First-principles data

[DFT-PBEsol] 211 MAX phase Nb₂AlC, P = 2 GPa: cell length a = 3.080 Å, c = 13.80 Å, crystallographic density Dx = 6.587 g/cm^3, average distance from each atom to its closest neighbor = 2.333 Å, shortest bond length from C to its first coordination sphere = 2.164 Å, distance from C to its farthest first-shell neighbor = 2.164 Å; vs observed: Nb2AlC (P63/mmc) at ambient pressure: a = 3.107, c = 13.888 Å (polycrystal, aluminium-poor samples), density = 6.34 g/cm³ (polycrystal)
[DFT-PBEsol] NiAs-type scandium monotelluride in P6₃/mmc, No. 194: cell length a = 4.044 Å, c = 6.936 Å, crystallographic density Dx = 5.835 g/cm^3, average distance from each atom to its closest neighbor = 2.908 Å; vs observed: a = 4.12, c = 6.748 Å (NiAs type, 298 K), density = 5.65 g/cm³ (hexagonal, 298 K)
[DFT-PBEsol] alpha-KHF2 in I4/mcm: cell length a = 5.616 Å, c = 6.733 Å, crystallographic density Dx = 2.443 g/cm^3, average distance from each atom to its closest neighbor = 1.544 Å; vs observed: a = 5.681, c = 6.824 Å (tetragonal), density = 2.37 g/cm³ (tetragonal, 298 K)
[DFT-PBEsol] layered hexagonal MgMoN₂, P = 4 GPa: cell length a = 2.886 Å, c = 10.45 Å, crystallographic density Dx = 6.536 g/cm^3, average distance from each atom to its closest neighbor = 2.109 Å, shortest bond length from Mg to its first coordination sphere = 2.133 Å, distance from Mg to its farthest first-shell neighbor = 2.133 Å; vs observed: MgMoN2 (P63/mmc) at ambient pressure: a = 2.911, c = 10.55 Å (powder XRD)
[DFT-PBEsol] NbFeSb in F-43m, at 3 GPa: cell length a = 5.857 Å, crystallographic density Dx = 8.943 g/cm^3, average distance from each atom to its closest neighbor = 2.536 Å, shortest bond length from Sb to its first coordination sphere = 2.536 Å, distance from Sb to its farthest first-shell neighbor = 2.536 Å, volumetric strain = -1.549 %; vs observed: NbFeSb (F-43m) at ambient pressure: a = 5.949 Å (polycrystal, 95.1% dense, X-ray diffraction)
[DFT (r2SCAN)] Sr₂PdO₃ in Immm, No. 71: cell length a = 3.540 Å, b-axis length = 4.005 Å, c = 12.82 Å, crystallographic density Dx = 6.022 g/cm^3, average distance from each atom to its closest neighbor = 2.176 Å; vs observed: a = 3.534, b = 3.982, c = 12.841 Å (single crystal, 296 K, single-crystal X-ray diffraction, on the paper's own axes), density = 6.06 g/cm³ (X-ray density, X-ray powder diffraction)
[DFT-PBEsol] cubic indium phosphide in F4̄3m, No. 216, under uniaxial strain of -1% in the [111] direction: cell length a = 5.863 Å, crystallographic density Dx = 4.804 g/cm^3, average distance from each atom to its closest neighbor = 2.533 Å, shortest bond length from P to its first coordination sphere = 2.533 Å, distance from P to its farthest first-shell neighbor = 2.541 Å, strain averaged over the two transverse directions = 0.240 %; vs observed: unstrained InP (F-43m): density = 4.787 g/cm³ (300 K); unstrained InP (zincblende, F-43m): a = 5.869 Å (table headed low temperature)
[DFT-PBEsol] β-silicon carbide, under uniaxial strain of +4.5% in the [111] direction: cell length a = 4.412 Å, crystallographic density Dx = 3.105 g/cm^3, average distance from each atom to its closest neighbor = 1.896 Å, shortest bond length from Si to its first coordination sphere = 1.896 Å, distance from Si to its farthest first-shell neighbor = 1.954 Å, strain averaged over the two transverse directions = -0.352 %; vs observed: unstrained SiC (3C, F-43m): density = 3.21 g/cm³; unstrained SiC (β, cubic, F-43m): a = 4.36 Å (300 K)
[rev-vdW-DF2] GaAlO₃ in R3m, No. 160, +1.5% equibiaxial strain in (0001): cell length a = 3.074 Å, crystallographic density Dx = 4.808 g/cm^3, average distance from each atom to its closest neighbor = 1.881 Å, shortest bond length from Al to its first coordination sphere = 1.944 Å
[DFT-PBEsol] hcp silver: cell length a = 2.872 Å, c = 4.682 Å, crystallographic density Dx = 10.72 g/cm^3, average distance from each atom to its closest neighbor = 2.868 Å, shortest bond length from Ag to its first coordination sphere = 2.868 Å, distance from Ag to its farthest first-shell neighbor = 2.872 Å; vs observed: a = 2.93, c = 4.79 Å (diffraction); Ag (Fm-3m): density = 10.5 g/cm³ (bulk)
[DFT (r2SCAN)] CaZn₂Sb₂ in P3̄m1, No. 164, P = 1.5 GPa: cell length a = 4.407 Å, c = 7.383 Å, crystallographic density Dx = 5.541 g/cm^3, average distance from each atom to its closest neighbor = 2.773 Å, shortest bond length from Ca to its first coordination sphere = 3.176 Å, distance from Ca to its farthest first-shell neighbor = 3.176 Å; vs observed: CaZn2Sb2 (P-3m1) at ambient pressure: a = 4.441, c = 7.464 Å (diffraction)
[DFT-PBEsol] Nb in Im-3m: cell length a = 3.270 Å, crystallographic density Dx = 8.823 g/cm^3, average distance from each atom to its closest neighbor = 2.832 Å, average bond length from Nb to its 8 closest atoms = 2.832 Å; vs observed: a = 3.301 Å (bcc, 298 K), density = 8.58 g/cm³ (bcc)
[DFT-PBEsol] rock-salt ZnO in Fm-3m, at 3 GPa: cell length a = 4.252 Å, crystallographic density Dx = 7.030 g/cm^3, average distance from each atom to its closest neighbor = 2.126 Å, shortest bond length from O to its first coordination sphere = 2.126 Å, distance from O to its farthest first-shell neighbor = 2.126 Å, volumetric strain = -1.524 %; vs observed: ZnO (NaCl type, Fm-3m) at ambient pressure: a = 4.28 Å; ZnO (rock salt, Fm-3m) at ambient pressure: density = 6.91 g/cm³
[DFT (r2SCAN)] rock-salt cadmium oxide, under uniaxial strain of +2.4% in the [111] direction: cell length a = 4.719 Å, crystallographic density Dx = 8.121 g/cm^3, average distance from each atom to its closest neighbor = 2.360 Å, shortest bond length from Cd to its first coordination sphere = 2.360 Å, distance from Cd to its farthest first-shell neighbor = 2.360 Å, strain averaged over the two transverse directions = -0.797 %; vs observed: unstrained CdO (cubic, Fm-3m): a = 4.695 Å, density = 8150 kg/m³ (298 K)
[DFT-PBEsol] hcp titanium: cell length a = 2.896 Å, c = 4.582 Å, crystallographic density Dx = 4.778 g/cm^3, average distance from each atom to its closest neighbor = 2.836 Å, shortest interatomic distance involving Ti = 2.836 Å; vs observed: a = 2.95, c = 4.684 Å (hcp, 298 K, average of several determinations), density = 4.5 g/cm³ (α, hexagonal)
[DFT-PBEsol] γ-TiAl in P4/mmm, -3% biaxial strain in the (001) plane: cell length a = 2.714 Å, c = 4.158 Å, crystallographic density Dx = 4.059 g/cm^3, average distance from each atom to its closest neighbor = 2.714 Å, shortest bond length from Ti to its first coordination sphere = 2.714 Å, distance from Ti to its farthest first-shell neighbor = 2.829 Å; vs observed: TiAl (tetragonal P4/mmm): a = 2.831, c = 4.067 Å (phase in multiphase Ta-doped Ti-Al alloy, XRD Rietveld refinement); unstrained TiAl (γ, L1_0, P4/mmm): density = 3.837 g/cm³
[DFT (r2SCAN)] δ-titanium hydride in Fm3̄m, No. 225: cell length a = 4.409 Å, crystallographic density Dx = 3.865 g/cm^3, average distance from each atom to its closest neighbor = 1.909 Å, shortest interatomic distance involving Ti = 1.909 Å; vs observed: a = 4.43 Å (δ hydride, face-centered cubic, stoichiometry close to TiH2), density = 3.75 g/cm³ (fcc)
[DFT-PBEsol] diyttrium carbide in R3̄m, No. 166, under uniaxial strain of -3% in the [0001] direction: cell length a = 3.576 Å, c = 17.72 Å, crystallographic density Dx = 4.819 g/cm^3, average distance from each atom to its closest neighbor = 2.452 Å, shortest bond length from C to its first coordination sphere = 2.452 Å, distance from C to its farthest first-shell neighbor = 2.452 Å; vs observed: unstrained Y2C (anti-CdCl2 type, R-3m): a = 3.617, c = 17.96 Å
[DFT-PBEsol] rock-salt indium monotelluride, P = 4 GPa: cell length a = 6.018 Å, crystallographic density Dx = 7.388 g/cm^3, average distance from each atom to its closest neighbor = 3.009 Å, shortest bond length from In to its first coordination sphere = 3.009 Å, distance from In to its farthest first-shell neighbor = 3.009 Å, volumetric strain = -6.635 %; vs observed: InTe (Fm-3m) at ambient pressure: a = 6.177 Å (298 K); InTe (I4/mcm) at ambient pressure: density = 6.29 g/cm³ (298 K)
[DFT-PBEsol] β-Si3N4 in P63/m, started as P63/m: cell length a = 7.627 Å, c = 2.911 Å, crystallographic density Dx = 3.177 g/cm^3, average distance from each atom to its closest neighbor = 1.737 Å, shortest interatomic distance involving Si = 1.734 Å; vs observed: a = 7.604, c = 2.908 Å (β, hexagonal), density = 3.19 g/cm³ (β, x-ray diffraction)
[DFT-PBEsol] rock-salt hafnium nitride: cell length a = 4.497 Å, crystallographic density Dx = 14.06 g/cm^3, average distance from each atom to its closest neighbor = 2.249 Å, average bond length from Hf to its 6 closest atoms = 2.249 Å; vs observed: a = 4.518 Å (fcc), density = 13.8 g/cm³
[DFT-PBEsol] O3-NaScO₂ in R3̄m, No. 166, P = 8 GPa: cell length a = 3.091 Å, c = 15.69 Å, crystallographic density Dx = 3.836 g/cm^3, average distance from each atom to its closest neighbor = 2.156 Å, shortest bond length from Na to its first coordination sphere = 2.343 Å, distance from Na to its farthest first-shell neighbor = 2.343 Å; vs observed: NaScO2 (R-3m) at ambient pressure: a = 3.166, c = 16.27 Å (diffraction)
[DFT-PBEsol] AlBAs₂ in R3m, No. 160, -0.8% equibiaxial strain in (0001): cell length a = 3.649 Å, c = 18.66 Å, crystallographic density Dx = 4.343 g/cm^3, average distance from each atom to its closest neighbor = 2.174 Å, shortest bond length from As to its first coordination sphere = 2.072 Å, distance from As to its farthest first-shell neighbor = 2.464 Å
[DFT-PBEsol] zinc-blende AlAs in F-43m, +1% uniaxial strain along [111]: cell length a = 5.685 Å, crystallographic density Dx = 3.684 g/cm^3, average distance from each atom to its closest neighbor = 2.459 Å, shortest bond length from As to its first coordination sphere = 2.459 Å, distance from As to its farthest first-shell neighbor = 2.470 Å, strain averaged over the two transverse directions = -0.209 %; vs observed: unstrained AlAs (cubic, F-43m): a = 5.662 Å, density = 3.76 g/cm³ (300 K)